Simulation summary

Mo3WS8 [Imm2] was studied in r2SCAN+D3(BJ), where its formation enthalpy equals -1.04 eV/atom.
Within DFT-PBEsol, Al3Mg2La [P6/mmm, hexagonal] (on the lattice of LaPd2Al3) is found to have a mean NN distance of 2.723 angstrom and an average distance from the Mg site to its 6 nearest neighbors of 2.637 angstrom.
Experimentally, BN (h-BN, P63/mmc) has a band gap of 5.97 eV (approximate). rock-salt BN was studied in r2SCANh, where its calculated bandgap equals 1.77 eV.
Measurements on AlPS4 (P222) find a volume of 23.99 Å³/atom (diffraction). AlPS4 [I222, orthorhombic] was studied in rev-vdW-DF2, where its atomic volume equals 24.1 Å^3/atom.
Within DFT-PBEsol, ZnCoO2 [P3m1, trigonal] (-2.4% biaxial strain in the (0001) plane) (remark: doubtful) is found to have a density of states N(E) averaged over approximately EF ± 0.4 eV of 0.570 states/eV per atom and a spin polarization P close to the Fermi level of -69.74 %.
TiNb5W2C4 [Pm] (+1.6% uniaxial strain along [001]) was studied in DFT-PBEsol, where its lattice parameter along the a axis equals 4.825 angstrom, its lattice parameter b equals 3.043 angstrom, its lattice constant c equals 10.85 angstrom, its crystal density equals 9.672 g/cm3, its mean NN distance equals 2.136 angstrom and its minimum first-shell coordination distance d_min of Nb equals 2.151 angstrom.
Within DFT (r2SCAN), Cr2GeO4F2 [Pnma, orthorhombic] (remark: not the ground state) is found to have a largest atomic spin magnetic moment of 2.389 Bohr magnetons.
When unstrained HgTe (F-43m) is measured, the band gap is 0 eV (a semimetal, at an unstated temperature). cinnabar-type HgTe (+0.75% biaxial strain in the (0001) plane) was studied in DFT (r2SCAN), where its calculated bandgap equals 1.03 eV.
CuPr2O4 [I4/mmm, tetragonal] was studied in PW91, where its net magnetic moment μ equals 0.49 Bohr magnetons per atom.
Within r2SCAN+D3(BJ), GaLiAsCl [I212121, orthorhombic] (+2% biaxial strain in the (010) plane, other dimensions held) is found to have a calculated bandgap of 1.54 eV.
Within DFT (LDA), Ni2OSBr2 [Pmm2, orthorhombic] (at 1.5 GPa) is found to have an atomic volume of 16.7 Å^3/atom.
Within PET-OMat-S (machine-learned potential), a freestanding sheet of TaHfSe2Te2 is found to have a formation enthalpy of -0.80 eV/atom.